[r2SCAN+D4] AgHg2F3 [C2/m]: volume = 16.8 Å³/atom
[r²SCAN] V3Mn4Al [Pmmm]: volume = 13.6 Å³/atom
[r2SCAN+rVV10] Mg2In2Se5 [P-3m1]: volume = 25.6 Å³/atom
[PBEsol] Bi2CuO4 [P4/ncc]: volume = 14.8 Å³/atom; vs experiment: volume 15.04 Å³/atom (diffraction)
[r²SCAN] TaW2B4 [Immm]: volume = 9.8 Å³/atom
[HSE06] HfSe2I2 [C2/m]: volume = 37.5 Å³/atom
[r²SCAN] half-Heusler NbCoSn: volume = 17.4 Å³/atom; vs experiment: volume 17.53 Å³/atom (diffraction)
[r2SCAN+rVV10] Ti4CN3 [R-3m]: volume = 9.6 Å³/atom
[r²SCAN] Zr5Sn3O [P63/mcm]: volume = 19.8 Å³/atom
[r²SCAN] Li24Nb7WO28 [P1]: volume = 9.8 Å³/atom
[r²SCAN] Co3Ir [P-6m2]: volume = 11.9 Å³/atom
[r²SCAN] Sc3InO6 [R3]: volume = 11.9 Å³/atom
[r²SCAN] Sr3Al2O6 [P1]: volume = 15.5 Å³/atom
[r²SCAN] Ti16C8BiAs7 [P-6m2]: volume = 13.6 Å³/atom
[r²SCAN] BaLaAuS3 [Cmcm]: volume = 26.1 Å³/atom
[r2SCANh] Cd8Sn4Ge4SbP15 [P1]: volume = 24.3 Å³/atom